First-principles data

(11-20)-oriented rhombohedral GaAl4Sb5 surface (R3m), 8.7 Å thin film; r2SCAN meta-GGA (remark: doubtful: it includes the strain energy of another functional's geometry); surface energy 0.62 J m-2
CaCo2As2, (101) film, slab thickness of about 11 Å, surface indexed in the ordered cell; r2SCAN meta-GGA; electronic density of states near the Fermi level (within about 0.2 eV) 0.646 states/eV per atom; DOS spin polarization near EF -3.74 %; maximum atom-resolved spin moment 0.943 Bohr magnetons
cubic BaSr (Pm-3m); r2SCAN meta-GGA; electronic density of states near the Fermi level (within about 0.4 eV) 1.467 states/eV per atom
WS2, Mo substituting for W in a sheet, 1 in 12; r2SCAN meta-GGA; ionization potential 5.95 eV
cubic AlB3As4 (P-43m); PET-OMAD-S+D3(BJ) (machine-learned potential); enthalpy of formation 0.10 eV per atom
(10-10)-oriented rhombohedral AlGaN2 surface (R-3m), 5.1 Å thin film; PET-OMAD-S+D3(BJ) (machine-learned potential); surface energy 3.02 J m-2
(110)-oriented orthorhombic PbSnO3 surface (Cmcm), 6.2 Å thin film; GGA-PBEsol; computed energy gap 1.61 eV [experiment: bulk PbSnO3 (Fd-3m): band gap 2.8 eV (powder, UV-vis diffuse reflectance)]
rhombohedral InGaZnO4 (R3m), N_O defect (next to 3 In and 1 Zn), 25% N doping; SCAN; total magnetic moment per cell 1 Bohr magnetons; maximum atom-resolved spin moment 0.681 Bohr magnetons
tetragonal PbZrS2F2 (P4mm), sheet, thickness of 2 layers; PBE+D3(BJ) (remark: doubtful); vacuum work function 6.75 eV
rhombohedral MgSiN2 (R-3m), In_Mg defect, 1 of 7 replaced; PBE+D3; computed largest gap near EF 3.130 eV; computed electronic gap between occupied and empty levels 0.000 eV [experiment: undoped MgSiN2 (Pna21): band gap 5.6 eV (X-ray emission and absorption)]
Ca, (110) film, around 14 Å in thickness; GGA-PBE; electronic density of states near the Fermi level (within about 0.2 eV) 1.376 states/eV per atom
rhombohedral MnO (R-3m); GGA-PBEsol; a-axis lattice constant 3.146 angstrom; length of lattice vector c 7.284 angstrom [experiment: a = 3.149, c = 7.591 Å (rhombohedrally distorted rock salt, powder, neutron total scattering)]
(100)-oriented orthorhombic RuB2 surface (Pmmn), 5.7 Å thin film; DFT-LDA; vacuum work function 5.44 eV
(100)-oriented monoclinic Ru2Cu3Al5 surface (C2/m), 18.2 Å thin film; GGA-PBEsol; vacuum work function 4.61 eV
SnSb2S2Te2 (R-3m); GGA-PBEsol; enthalpy of formation -0.13 eV per atom
SiO2, (100) film, ~8 Å thick, outermost O replaced by S; GGA-PBEsol; ionization potential 4.18 eV
KInBr2 (P-3m1); HSE06 hybrid DFT; computed largest gap near EF 3.513 eV; computed electronic gap between occupied and empty levels 3.513 eV
Hf3TiS8 (P2/m), sheet, 2 layers; DFT-LDA; ionization potential 6.28 eV
(0001)-oriented hcp Mn surface, 4.0 Å thin film; GGA-PBEsol (remark: doubtful); electronic density of states near the Fermi level (within about 0.2 eV) 1.345 states/eV per atom
(110)-oriented tetragonal IrCu surface (P4/mmm), 3.8 Å thin film; r2SCAN meta-GGA (remark: doubtful: it includes the strain energy of another functional's geometry); surface energy 2.39 J m-2
(110)-oriented antifluorite Mg2Sn surface (Fm-3m), 11.9 Å thin film; r2SCAN meta-GGA; ionization potential 3.92 eV
PbBr2 (Cmce), sheet, 4 layers; DFT-LDA; cleavage energy Ecl 0.15 J m-2
Sc3In, (111) film, ~8 Å thick, outermost In replaced by Al; GGA-PBE; electronic density of states near the Fermi level (within about 0.2 eV) 1.496 states/eV per atom
(0001)-oriented epsilon-In2S3 surface, 6.0 Å thin film; GGA-PBE; electron affinity 4.68 eV
ZrTi3O8 (C222), In substituting for Ti (site 1 of 2), 1 in 9; DFT-LDA; total magnetic moment per cell 0.999 Bohr magnetons; maximum atom-resolved spin moment 0.366 Bohr magnetons
rhombohedral ZnSiN2 (R3m), H_i^0 defect, 28-atom simulation cell, with respect to the elemental phases; vdW-DF-C09 (remark: doubtful: it includes the strain energy of another functional's geometry); ΔEf 1.42 eV
(110)-oriented 3C-SiC surface, d_slab = 7.8 Å, hydrogen termination; HSE06@PBE; computed energy gap 3.04 eV [experiment: bulk SiC (3C, F-43m): band gap 2.2 eV (298 K)]
In2GaAs3 (Cc), (010) surface, 6.3 Å film; r2SCAN meta-GGA (remark: doubtful: it includes the strain energy of another functional's geometry); surface energy 0.64 J m-2
orthorhombic ZrGeO4 (Pmn2_1); GGA-PBEsol; hole conductivity effective mass (directional harmonic mean) 3.464 mₑ
MgSiO3 (Pnma), (001) surface, 9.7 Å film; GGA-PBE; electron affinity 3.31 eV
(110)-oriented tetragonal TaP surface (I4_1md), 4.7 Å thin film; PET-OMAD-S (machine-learned potential); surface energy 2.39 J m-2
rhombohedral Hf2Zr2N3 (R3m), Zr_Hf^0 defect (site 1 of 2), 28-atom simulation cell; r2SCAN meta-GGA (remark: doubtful); electronic density of states near the Fermi level (within about 0.4 eV) 0.408 states/eV per atom